PET-OMat-S (machine-learned potential) run on NaY₂ScS₄ (space group C2/m) finished: volume = 20.5 Å³ per atom
PBEsol run on ordered Cd₀.₅Zn₀.₅S₀.₅Se₀.₅ (space group R3m) finished: volume = 23.4 Å³ per atom
MACE-MPA-0 (machine-learned potential) run on ordered Sc₀.₅Al₀.₅N (space group C2/m) finished: volume = 10.0 Å³ per atom
PBEsol run on AlInB₄N₃P₃ (space group Cm) finished: volume = 11.1 Å³ per atom
rev-vdW-DF2 run on NbP2 (space group C2/m) finished: volume = 16.1 Å³ per atom
AM05 run on tetragonal zircon BiVO₄ finished: volume = 14.4 Å³ per atom [experiment: volume 14.63 Å³/atom (diffraction)]
PBEsol run on Ir₃RuSe₈ (space group R3̄) finished: volume = 17.8 Å³ per atom
PBE run on TiPtSiGe (space group Pmn2₁) finished: volume = 16.3 Å³ per atom
PBE run on ordered Zr₀.₅Ti₀.₅Si (space group Pmn2₁) finished: volume = 16.4 Å³ per atom
PBE run on RbCdF₃ (space group Pm3̄m) finished: volume = 18.3 Å³ per atom
PBE run on ordered Hf₀.₁₂₅Zr₀.₈₇₅Si (space group C2) finished: volume = 17.6 Å³ per atom
PBEsol run on InAs (space group I4̄m2) finished: volume = 22.2 Å³ per atom [experiment: InAs (F-43m): volume 27.79 Å³/atom (diffraction)]
PET-OMat-S (machine-learned potential) run on Au₅Bi (space group R32) finished: volume = 19.9 Å³ per atom
LDA run on CdZnSb₃I (space group Cc) finished: volume = 29.5 Å³ per atom
vdW-DF-cx run on Te (space group C2) finished: volume = 33.1 Å³ per atom [experiment: Te (P3121): volume 33.94 Å³/atom (diffraction)]
PET-OMAD-S (machine-learned potential) run on TiPtSi₂ (space group Pmn2₁) finished: volume = 15.1 Å³ per atom
MACE-MPA-0+D3(BJ) (machine-learned potential) run on rock-salt ZnO (space group Fm3̄m) finished: volume = 10.0 Å³ per atom [experiment: ZnO (P63mc): volume 11.90 Å³/atom (293 K, diffraction)]
PBEsol run on In₄Ga₂As₅P (space group Cm) (remark: doubtful: it relaxed to a cell whose proportions differ from the given one's by over 8%) finished: volume = 25.8 Å³ per atom
rev-vdW-DF2 run on ordered W₀.₅Mo₀.₅O₂Br₂ (space group Pm) finished: volume = 25.0 Å³ per atom
r²SCAN run on rock-salt LuSe (space group Fm3̄m) finished: volume = 22.0 Å³ per atom [experiment: volume 21.67 Å³/atom (diffraction)]
WC run on In₃NAs₂ (space group Imm2) finished: volume = 23.7 Å³ per atom
rSCAN run on Mo finished: volume = 15.6 Å³ per atom [experiment: volume 15.59 Å³/atom (diffraction)]
SevenNet-l3i5 (machine-learned potential) run on ordered Sn₀.₇₅Si₀.₂₅ (space group I4̄2d) finished: volume = 25.3 Å³ per atom
PBEsol run on AgPS3 (space group C2/m) finished: volume = 20.8 Å³ per atom [experiment: volume 21.13 Å³/atom (diffraction)]